First-principles data

Q: What does r2SCAN+rVV10 give for Cd1 Ho2 S4 (space group Fd3̄m)?
A: The volume is 24.7 Å³ per atom.

Q: What does r2SCAN+U give for Cl6 Li1 Rb2 V1 (space group C2/m)?
A: The volume is 25.1 Å³ per atom.

Q: What does DFT-r2SCAN give for B1 Cu2 Ga1 Se4 (space group I4̄)?
A: The volume is 19.3 Å³ per atom.

Q: What does DFT-r2SCAN give for Bi14 O24 S1 (space group Cm)?
A: The volume is 16.8 Å³ per atom.

Task: estimate the r2SCAN+U result for B6 Cr1 In1 O18 Sr6 (space group R3̄).
Answer: volume 12.0 Å³ per atom

Task: estimate the DFT-r2SCAN result for Ba1 Ge7 Lu6 O24 (space group P2₁/m).
Answer: volume 13.8 Å³ per atom
When Ba1 Ge7 Lu6 O24 (P21/m) is measured, the volume is 13.76 Å³/atom (298 K, diffraction).

Task: estimate the DFT-r2SCAN result for As1 Ca2 Mg1 N1 (space group P4/mmm).
Answer: volume 19.1 Å³ per atom

Task: estimate the r2SCAN+rVV10 result for Mo2 Se2 Te4 W1 (space group P3m1).
Answer: volume 24.6 Å³ per atom

Task: estimate the DFT-r2SCAN result for Cr2 La3 N6 (space group I4/mmm).
Answer: volume 13.5 Å³ per atom

Task: estimate the r2SCAN+U result for K1 Ni1 O9 P3 (space group R3).
Answer: volume 14.7 Å³ per atom
Measurements on it find a volume of 14.58 Å³/atom (diffraction).

Q: What does DFT-r2SCAN give for natisite-type Na₂TiGeO₅?
A: The volume is 12.6 Å³ per atom.
Experiment gives it a volume of 12.71 Å³/atom (diffraction).

Task: estimate the DFT-r2SCAN result for BaZn (space group Pm-3m).
Answer: volume 34.0 Å³ per atom